DFT results

## LaC2 (C2/c, no. 15)
DFT (PBEsol) results
bulk modulus B0: 90 GPa
experiment: LaC2 (tetragonal CaC2-type, I4/mmm): bulk modulus = 76.3 GPa (300 K, synchrotron powder XRD in diamond anvil cell)

## Ni6InGaN (P42/mmc)
SCAN+rVV10 results
remark: doubtful: it includes the strain energy of another functional's geometry
ΔEf: -0.2 eV per atom

## RuI3 (P6_3/mcm, no. 193), sheared by +4.5% between the [0001] and [1-100] axes
r²SCAN+D3(BJ) results
D(E) averaged from about 0.2 eV below to about 0.2 eV above EF: 0.959 states/eV per atom
energy relative to the unstrained structure: 1.075 meV per atom
shearing stress: 0.247 GPa

## Mn3C4 (Immm, no. 71), fixed Mn3B4 cell
PBEsol+DMFT results
maximum long-time d-shell magnetic moment in the paramagnetic phase: 1.856 Bohr magnetons
max. instantaneous d moment: 2.564 Bohr magnetons

## MoW2Ge (Ama2, no. 40)
DFT (PBEsol) results
D(E) averaged from about 0.2 eV below to about 0.2 eV above EF: 0.474 states/eV per atom

## NaNCO (R3m, no. 160)
evGW@r²SCAN results
theoretical band-gap energy: 8.8 eV

## ordered InTe0.5Se0.25S0.25 (R3m, no. 160)
PET-OMAD-S+D3(BJ) (machine-learned potential) results
volume per atom: 29 Å³ per atom

## ZnInAsTe (R3m, no. 160)
PET-OMAD-S (machine-learned potential) results
single-crystal elastic constant C44: 19.24 GPa
Poisson's ratio (Voigt–Reuss–Hill average): 0.297
longitudinal sound velocity vl (polycrystalline): 3.795 km/s
polycrystalline shear wave velocity: 2.041 km/s
Debye temperature (elastic): 222.9 K

## ordered Hg0.2Zn0.8S0.2Se0.8 (R3m, no. 160)
HSE06 hybrid DFT results
volume per atom: 24 Å³ per atom

## NpAlGa (P3m1, no. 156)
DFT (PBEsol) results
volume per atom: 18 Å³ per atom

## HfVSb (I4/mmm, no. 139)
WC results
D(E) averaged from about 0.2 eV below to about 0.2 eV above EF: 0.572 states/eV per atom

## ordered VPdGe0.5Si0.5 (Pmc2_1, no. 26)
HSEsol results
remark: doubtful
volume per atom: 14 Å³ per atom